First-principles data

## trigonal GaAlAs$_{2}$ in P3m1, +1.5% (0001) biaxial strain
DFT (r2SCAN) results
remark: without LO-TO splitting
top zone-centre optical mode: 355 1/cm

## trigonal NiPd$_{2}$In$_{3}$ in P$\bar{3}$m1, in the Pd$_{2}$PtIn$_{3}$ lattice
DFT (PBEsol) results
remark: without LO-TO splitting
top zone-centre optical mode: 148 1/cm

## trigonal W$_{3}$Se$_{2}$Te$_{4}$ in P3m1
r2SCAN+rVV10 results
remark: without LO-TO splitting
top zone-centre optical mode: 292 1/cm

## chalcopyrite zinc tin nitride in I$\bar{4}$2d
PET-MAD-S 1.6 (machine-learned potential) results
remark: without LO-TO splitting
top zone-centre optical mode: 655 1/cm

## MgGa2Se4 in R-3m
r2SCAN+D3(BJ) results
remark: without LO-TO splitting
top zone-centre optical mode: 331 1/cm

## orthorhombic PtSiS in Pca2$_{1}$, pressurized to 15 GPa
DFT (r2SCAN) results
remark: without LO-TO splitting
top zone-centre optical mode: 497 1/cm

## cubic Rh$_{2}$CuGa in Fm$\bar{3}$m
DFT (r2SCAN) results
remark: without LO-TO splitting
top zone-centre optical mode: 233 1/cm

## AlB2-type tantalum diboride in P6/mmm, uniaxial strain ε = -1% along [11$\bar{2}$0]
PET-MAD-S 1.6 (machine-learned potential) results
remark: without LO-TO splitting
top zone-centre optical mode: 856 1/cm

## rhombohedral Ca$_{3}$La$_{4}$O$_{9}$ in R32
DFT (PBEsol) results
remark: without LO-TO splitting
top zone-centre optical mode: 588 1/cm

## Ag2Zn2AlGaTe6 in P1
hybrid DFT (HSE06) results
remark: without LO-TO splitting
top zone-centre optical mode: 329 1/cm

## hexagonal AlB$_{2}$ (aluminum diboride) in P6/mmm, uniaxial strain ε = -0.5% along [0001]
DFT (r2SCAN) results
remark: without LO-TO splitting
top zone-centre optical mode: 1003 1/cm
observed: unstrained AlB2 (hexagonal AlB2-type, P6/mmm): highest zone-centre phonon = 980 cm⁻¹ (Raman scattering)

## cubic WPtCuZn in F$\bar{4}$3m
hybrid DFT (HSE06) results
remark: without LO-TO splitting
top zone-centre optical mode: 184 1/cm

## trigonal NaGeO$_{6}$I in P312, -3% biaxial strain in (0001), no Poisson relaxation
PET-OMat-S (machine-learned potential) results
remark: without LO-TO splitting
top zone-centre optical mode: 701 1/cm

## tetragonal AgHg$_{2}$InSe$_{4}$ in I$\bar{4}$2m
SevenNet-l3i5 (machine-learned potential) results
remark: without LO-TO splitting
top zone-centre optical mode: 188 1/cm

## orthorhombic tin monosulfide in Pnma, +2.4% biaxial strain in (010), no Poisson relaxation
DFT (r2SCAN) results
remark: without LO-TO splitting
top zone-centre optical mode: 297 1/cm

## monoclinic AgAl$_{7}$ in P2/m
MACE-MPA-0 (machine-learned potential) results
remark: without LO-TO splitting
top zone-centre optical mode: 259 1/cm

## rhombohedral Ge$_{2}$BiSbTe$_{5}$ in R3m
r2SCAN+rVV10 results
remark: without LO-TO splitting
top zone-centre optical mode: 187 1/cm

## cubic MgNbZn$_{2}$ in Fm$\bar{3}$m
BEEF-vdW results
remark: without LO-TO splitting
top zone-centre optical mode: 251 1/cm

## ZrTiNi in P4/nmm, on the lattice of ZrTiPd
DFT (PBEsol) results
remark: without LO-TO splitting
top zone-centre optical mode: 262 1/cm

## orthorhombic TaRu$_{5}$ in Cmmm
MACE-MPA-0 (machine-learned potential) results
remark: without LO-TO splitting
top zone-centre optical mode: 195 1/cm

## tetragonal HfZr$_{3}$Zn$_{2}$ in P4mm, in the HfZr$_{3}$Cu$_{2}$ lattice
PET-OMat-S (machine-learned potential) results
remark: without LO-TO splitting
top zone-centre optical mode: 206 1/cm

## trigonal MgTlO$_{6}$Br in P312, in the MgTlO$_{6}$I lattice
DFT (PBEsol) results
remark: without LO-TO splitting
top zone-centre optical mode: 569 1/cm

## LaAl2Si2 in P-3m1
PET-MAD-S 1.6 (machine-learned potential) results
remark: without LO-TO splitting
top zone-centre optical mode: 368 1/cm

## rock-salt barium oxide in Fm$\bar{3}$m, +1% (110) biaxial strain
DFT (PBEsol) results
remark: without LO-TO splitting
top zone-centre optical mode: 97 1/cm
observed: unstrained BaO (Fm-3m): highest zone-centre phonon = 146 cm⁻¹ (infrared TO mode)

## tetragonal RbN$_{3}$ (rubidium azide) in P4/mmm, in the KN$_{3}$ lattice
DFT (PBEsol) results
remark: without LO-TO splitting
top zone-centre optical mode: 2194 1/cm
observed: unstrained RbN3 (I4/mcm): highest zone-centre phonon = 2008 cm⁻¹ (infrared)

## chalcopyrite-type zinc tin antimonide, +2.4% (001) biaxial strain
PET-OMAD-S (machine-learned potential) results
remark: without LO-TO splitting
top zone-centre optical mode: 194 1/cm

## trigonal TaNb$_{2}$Si$_{2}$C$_{5}$ in P3m1
hybrid DFT (HSE06) results
remark: without LO-TO splitting
top zone-centre optical mode: 820 1/cm

## orthorhombic SnPbSi in Imm2
DFT (PBEsol) results
remark: without LO-TO splitting
top zone-centre optical mode: 353 1/cm

## tetragonal CsNaH$_{2}$I$_{4}$ in I422
vdW-DF-cx results
remark: without LO-TO splitting
top zone-centre optical mode: 947 1/cm

## cubic V$_{3}$In in Pm$\bar{3}$n
MACE-MPA-0 (machine-learned potential) results
remark: without LO-TO splitting
top zone-centre optical mode: 190 1/cm

## defect chalcopyrite manganese gallium selenide
B3LYP results
remark: without LO-TO splitting
top zone-centre optical mode: 236 1/cm
observed: highest zone-centre phonon = 255.3 cm⁻¹ (single crystal, 295 K, polarised Raman)

## VNiSb in F-43m, at 2.5 GPa
DFT (PBEsol) results
remark: without LO-TO splitting
top zone-centre optical mode: 238 1/cm